compound; symmetry; case; theory; remark; highest zone-center phonon [cm⁻¹]; lab value
AgCu3Ba2O4; C2/m; -; r²SCAN; without LO-TO splitting; 621; -
Ag2SiSeTe2; Cmc2_1; -; PET-MAD-S 1.6 (machine-learned potential); without LO-TO splitting; 377; -
ZnMg4S3Se2; R3m; -; r²SCAN; without LO-TO splitting; 402; -
KTaO3 (potassium tantalate); Cmmm; -; PBEsol; without LO-TO splitting; 812; KTaO3 (phase not stated): highest zone-centre phonon = 837 cm⁻¹ (12 K, LO4 mode, infrared)
LiNbO3-type ZnSnO3; R3c; -; PBEsol; without LO-TO splitting; 669; -
SnLiRbCl6; P312; -; r²SCAN; without LO-TO splitting; 320; -
Nb2B; R-3m; in the unit cell of Zr2B; PBEsol; without LO-TO splitting; 676; -
CuAl2-type Ta2Ni; I4/mcm; -; HSE06; without LO-TO splitting; 352; -
SnZnLi2S3Se; P1; -; PBEsol; without LO-TO splitting; 379; -
TaSiC2; R3m; -; SevenNet-0 (machine-learned potential); without LO-TO splitting; 742; -
ZrTe (zirconium monotelluride); P4/nmm; biaxial ε∥ = -2.4%, (001) plane; r2SCAN+D3(BJ); without LO-TO splitting; 208; -
Ni2AgGa2; P-3m1; on the lattice of Pt2AgGa2; PET-OMat-S (machine-learned potential); without LO-TO splitting; 158; -
TiNb2; Cmmm; -; PET-MAD-S 1.6 (machine-learned potential); without LO-TO splitting; 222; -
cubic strontium ferrate(IV); -; under uniaxial strain of +3% in the [001] direction; HSE06; without LO-TO splitting; 540; unstrained SrFeO3 (cubic perovskite, Pm-3m): highest zone-centre phonon = 559 cm⁻¹ (300 K, far-infrared ellipsometry)
Ti4S7O; P1; -; PBEsol; without LO-TO splitting; 733; -
Li2BaGeSe2S2; Fmm2; on the lattice of Li2PbGeSe2S2; PBEsol; without LO-TO splitting; 397; -
Heusler InCu2Zr; -; at p = 2 GPa; PET-OMAD-S (machine-learned potential); without LO-TO splitting; 197; -
Ag4PdSr; P-6m2; -3% equibiaxial strain in (10-10), other strain components zero; r²SCAN; without LO-TO splitting; 232; -
Li2KPS4; I-42m; -; PBEsol; without LO-TO splitting; 534; -
GaInTe2; P3m1; -; PET-OMat-S+D3(BJ) (machine-learned potential); without LO-TO splitting; 240; -
PdO2F; C222_1; -; r²SCAN; without LO-TO splitting; 1074; -
Cu2Pt3; R-3m; at p = 8 GPa; PET-OMat-S (machine-learned potential); without LO-TO splitting; 256; -
YCaSe2; P4/mmm; -; MACE-MPA-0 (machine-learned potential); without LO-TO splitting; 200; -
NbZnF6; P312; biaxial ε∥ = +2.4%, (0001) plane; PET-OMAD-S (machine-learned potential); without LO-TO splitting; 591; -